First-principles data

CaC2N2SeS (space group P-1)
functional: PBEsol
remark: doubtful: it relaxed to a cell whose proportions differ from the given one's by over 8%
volume: 17.5 Å³ per atom

Au2In2BiSb (space group P-4m2)
functional: LDA
volume: 24.6 Å³ per atom

bcc potassium metal, (001) in-plane biaxial strain of -1%
functional: r2SCAN+rVV10
volume: 74.1 Å³ per atom
experiment: unstrained K (Im-3m): volume = 72.23 Å³/atom (78 K, diffraction)

Sr2Ni3P4 (space group P-4m2)
functional: LDA
volume: 15.9 Å³ per atom

Cd4SSe2Te (space group P-4m2)
functional: GAM
volume: 31.9 Å³ per atom

Zr5Nb3Pd2 (space group Amm2)
functional: vdW-DF3-opt2
volume: 19.3 Å³ per atom

CsNaS (space group P4/nmm)
functional: PET-OMAD-S+D3(BJ) (machine-learned potential)
volume: 27.5 Å³ per atom
experiment: volume = 30.43 Å³/atom (diffraction)

MgAu2Se4 (space group I41/a)
functional: WC
volume: 22.1 Å³ per atom

CrFe4Pt (space group F-43m)
functional: mBEEF
volume: 13.0 Å³ per atom

Li2Na2HfTe4 (space group C222)
functional: HISS
volume: 54.1 Å³ per atom

SrCdZn2Sn (space group Imm2)
functional: LDA
volume: 22.1 Å³ per atom

TaNb3Se2 (space group P4mm), (001) in-plane biaxial strain of +3%
functional: HSE06+D3(BJ)
volume: 17.9 Å³ per atom

alpha-nitrogen (N), at p = 3 GPa
functional: r2SCAN+D3(BJ)
volume: 15.4 Å³ per atom

Cr2NiAu3Pd2 (space group Fmmm)
functional: r2SCAN
volume: 15.3 Å³ per atom

cubic sodium antimonide, +0.5% [001] uniaxial strain
functional: LDA
volume: 24.4 Å³ per atom
experiment: unstrained Na3Sb (P63/mmc): volume = 29.48 Å³/atom (diffraction)

Sc2MgZn (space group P4/mmm)
functional: vdW-DF3-opt1
volume: 20.2 Å³ per atom